{"formula": "ZnInGaTe4", "sg": "I-4, #82", "xc": "PET-OMAD-S (machine-learned potential)", "formation energy [eV per atom]": -0.3}
{"formula": "3R-WS2", "sg": "R3m, #160", "xc": "HSE06+D3", "remark": "without LO-TO splitting", "highest zone-center phonon frequency [cm⁻¹]": 457, "lab value": "WS2 (P63/mmc): highest zone-centre phonon = 438 cm⁻¹ (at 300 K, by infrared reflectance, on a pressed pellet)"}
{"formula": "Al2B5N6P", "sg": "R3m, #160", "xc": "r2SCAN+SOC", "density of states within about 0.4 eV of the Fermi level [states/eV per atom]": 0.030}
{"formula": "IrPtAl2", "sg": "P4/mmm, #123", "xc": "MACE-MPA-0 (machine-learned potential)", "shear modulus (Hill average) [GPa]": 85.35, "Young's modulus (Hill average) [GPa]": 229.5, "elastic constant C11 [GPa]": 347.2, "elastic constant C12 [GPa]": 169.4, "elastic constant C13 [GPa]": 210.2, "elastic constant C33 [GPa]": 342.1}
{"formula": "Ga5Al3P8", "sg": "R3m, #160", "xc": "r2SCAN+rVV10", "hole mass (harmonic mean over directions) [m_e]": 0.326}
{"formula": "Li2MgGeSe4", "sg": "I-4, #82", "xc": "PET-OMat-S+D3(BJ) (machine-learned potential)", "elastic constant C44 [GPa]": 21.14, "highest zone-centre vibration of the computed cell [cm⁻¹]": 380.1, "Poisson's ratio (Hill average)": 0.331, "longitudinal speed of sound in a polycrystal [km/s]": 3.841, "transverse speed of sound in a polycrystal [km/s]": 1.931, "elastic Debye temperature [K]": 224.7}
{"formula": "Sc4AsS3", "sg": "I4/mmm", "xc": "PET-OMAD-S (machine-learned potential)", "elastic constant C44 [GPa]": 35.91, "Poisson's ratio (Hill average)": 0.264, "longitudinal speed of sound in a polycrystal [km/s]": 6.622, "transverse speed of sound in a polycrystal [km/s]": 3.750, "elastic Debye temperature [K]": 475.8}
{"formula": "Ba3CdSn2O8", "sg": "Pm, #6", "xc": "r2SCAN", "mean electronic relative permittivity": 4.052, "long-wavelength refractive index (mean over directions)": 2.013}
{"formula": "Al2BN2P", "sg": "Imm2", "xc": "HSE12s", "calculated band gap [eV]": 1.7}
{"formula": "Ba2Al2O5", "sg": "C2/m, #12", "xc": "r2SCAN", "remark": "without LO-TO splitting", "highest zone-center phonon frequency [cm⁻¹]": 737}
{"formula": "PtAg5", "sg": "P-62m, #189", "xc": "PBEsol", "density of states within about 0.2 eV of the Fermi level [states/eV per atom]": 0.320, "shear modulus (Hill average) [GPa]": 40.71, "Young's modulus (Hill average) [GPa]": 111.3, "elastic constant C11 [GPa]": 198.6, "elastic constant C12 [GPa]": 120.6, "elastic constant C13 [GPa]": 97.61}
{"formula": "RbH2SI", "sg": "Pmma, #51", "xc": "r2SCAN+D3(BJ)-ATM", "mean electron effective mass [electron masses]": 0.43}
{"formula": "CaRhP", "sg": "P63/mmc", "case": "on the lattice of CaAuP", "xc": "mTASK", "density of states within about 0.2 eV of the Fermi level [states/eV per atom]": 0.729, "spin polarisation near the Fermi level [%]": 0.84, "largest spin moment on one atom [μB]": 0.038}
{"formula": "Cd3HgSTe3", "sg": "P3m1, #156", "case": "-0.5% axial strain in the [11-20] direction", "xc": "SOGGA11-X", "calculated band gap [eV]": 2.1}
{"formula": "Cu2AlGaTe4", "sg": "I-4, #82", "xc": "r2SCAN+D3(BJ)", "mean electron effective mass [electron masses]": 0.23}
{"formula": "InGa4Al3Sb8", "sg": "R3m, #160", "xc": "r2SCAN+rVV10", "remark": "doubtful: it includes the strain energy of another functional's geometry", "formation energy [eV per atom]": -0.2}
{"formula": "Ru2Al7", "sg": "P-31m, #162", "xc": "r2SCAN", "volume [Å³ per atom]": 15}
{"formula": "Ag2CdGeSe2Te2", "sg": "Fmm2, #42", "xc": "r2SCAN+rVV10", "remark": "doubtful: it includes the strain energy of another functional's geometry", "formation energy [eV per atom]": -0.2}
{"formula": "Rb2Zn2AsSb", "sg": "P-6m2", "xc": "PBEsol", "remark": "without LO-TO splitting", "highest zone-center phonon frequency [cm⁻¹]": 223}
{"formula": "Ru4RhAl", "sg": "P-6m2, #187", "xc": "PBEsol", "volume [Å³ per atom]": 13}
{"formula": "InGa2P2As", "sg": "I-4m2, #119", "case": "P = 0.5 GPa", "xc": "r2SCAN", "volume [Å³ per atom]": 23}
{"formula": "LiAlSn2O6", "sg": "R3", "xc": "r2SCAN", "remark": "doubtful", "hole mass (harmonic mean over directions) [m_e]": 2.046}
{"formula": "ScO", "sg": "P63/mmc, #194", "xc": "HSE06", "density of states within about 0.2 eV of the Fermi level [states/eV per atom]": 0.253}
{"formula": "BeMgCd2Te4", "sg": "P-42m, #111", "xc": "PBEsol", "mean electron effective mass [electron masses]": 0.13}
{"formula": "Cd5SSe3Te", "sg": "R3m, #160", "case": "P = 8 GPa", "xc": "PET-OMAD-S (machine-learned potential)", "remark": "without LO-TO splitting", "highest zone-center phonon frequency [cm⁻¹]": 323}
{"formula": "MgScNO", "sg": "P4/mmm", "case": "-1.2% uniaxial strain along [001]", "xc": "SCAN", "energy relative to the unstrained cell [meV/atom]": 1.803, "uniaxial stress, positive in tension [GPa]": -4.325}
{"formula": "HfNbN2", "sg": "P-3m1, #164", "xc": "AM05", "density of states within about 0.2 eV of the Fermi level [states/eV per atom]": 0.286}
{"formula": "ScInGaAl3P6", "sg": "P3, #143", "xc": "HSE06", "longitudinal speed of sound in a polycrystal [km/s]": 6.400, "transverse speed of sound in a polycrystal [km/s]": 3.321, "elastic Debye temperature [K]": 393.5}
{"formula": "Ta2Ni4Al3Ge3", "sg": "I4/mmm", "xc": "HSE06", "density of states within about 0.4 eV of the Fermi level [states/eV per atom]": 0.198}
{"formula": "TiNb5Fe4Pd2", "sg": "I4/mmm, #139", "xc": "r2SCAN", "volume [Å³ per atom]": 15}
{"formula": "BaSiF6", "sg": "Fm-3m, #225", "xc": "N12", "bulk modulus [GPa]": 49}
{"formula": "MAX-phase Sc2GaC", "xc": "rev-vdW-DF2", "density of states within about 0.2 eV of the Fermi level [states/eV per atom]": 0.696}